Simulation summary

Calculations on HgPbSe2 (space group R3m) (on the lattice of PbHgTe2) with r2SCAN+D3(BJ) yield a theoretical Eg of 0.2 eV.
With DFT-r2SCAN, we obtain for Li2AuAsTe4 (space group P-42m) a near-Fermi-level density of states (DOS, window half-width ≈ 0.2 eV) of 0.284 states/eV per atom.
Calculations on SrPbTi2O6 (space group Fm-3m) (+1.5% uniaxial strain along [111]) with DFT-HSE06 yield a theoretical Eg of 3.2 eV. As measured, Pb0.5Sr0.5TiO3 (alloy) has an optical gap of 3.55 eV (film).
Calculations on ZnGa2Te4 (zinc gallium telluride) (space group Fmm2) with PBE+D3 yield a ΔE vs. I-4 order of 9.079 meV per atom.
Calculations on rocksalt silver(I) bromide (+1% biaxial strain in the (111) plane) with PET-MAD-S 1.6+D3(BJ) (machine-learned potential) (remark: without LO-TO splitting) yield a maximum zone-center phonon frequency (no LO-TO splitting) of 87 1/cm. Experimentally, unstrained AgBr (Fm-3m) has a highest zone-centre phonon of 79 cm⁻¹ (290 K, far-infrared reflection).
Calculations on Si7C (space group Amm2) (-3.6% biaxial strain in the (001) plane) with Tersoff (force field) yield a cell volume per atom of 16 Å3/atom.
With DFT-PBEsol, we obtain for ZnMg7Se8 (space group Cmmm) a polycrystalline shear modulus in the Voigt-Reuss-Hill approximation of 43.13 GPa, an E_VRH of 106.6 GPa, an isotropic Poisson ratio (VRH) of 0.235, a longitudinal sound speed in the polycrystalline material of 5.262 km/s and an aggregate shear-wave velocity VS of 3.096 km/s.
With PET-MAD-S 1.6 (machine-learned potential), we obtain for In2AlN3 (space group P3m1) a cell volume per atom of 14 Å3/atom.
With DFT-PBEsol, we obtain for fcc cobalt (-1.5% uniaxial strain along [110], other dimensions held) a magnetic moment per atom of 1.6 Bohr magnetons per atom. Experimentally, unstrained Co (close-packed cubic, Fm-3m) has a saturation moment per atom of 1.7 μB.
Calculations on Al8CoNiIr2 (space group C222) with MACE-MPA-0 (machine-learned potential) (remark: without LO-TO splitting) yield a maximum zone-center phonon frequency (no LO-TO splitting) of 357 1/cm.
Calculations on Cd3SSe2 (space group Immm) with DFT (LDA) yield an incompressibility of 79 GPa.
Calculations on CuNi (space group Cmmm) with EAM (force field) yield an energy per atom referenced to the P4/mmm structure of 41.48 meV per atom.
Calculations on InGaSSe (space group P-6m2) (-3% uniaxial strain along [0001]) with SevenNet-0+D3(BJ) (machine-learned potential) yield a frequency of the lowest Γ-point optical mode (negative values denote imaginary frequencies) of 22.37 1/cm.
Calculations on GaInS2 (space group R3m) with PET-OMAD-S+D3(BJ) (machine-learned potential) yield a polycrystalline shear modulus in the Voigt-Reuss-Hill approximation of 21.93 GPa, an E_VRH of 55.52 GPa, a C11 of 93.41 GPa, a C12 of 33.55 GPa, a C13 of 17.91 GPa and a C33 of 51.30 GPa.
Calculations on Ba2HfZrN4 (space group P4mm) with DFT-PBEsol yield a cell length a of 4.127 Å, a lattice parameter c of 8.358 Å, a density ρ of 7.005 g/cm3 and an average distance from each atom to its closest neighbor of 2.223 Å.
With DFT-r2SCAN, we obtain for IrPdSi2 (space group Pmn21) a formation energy of -0.7 eV per atom.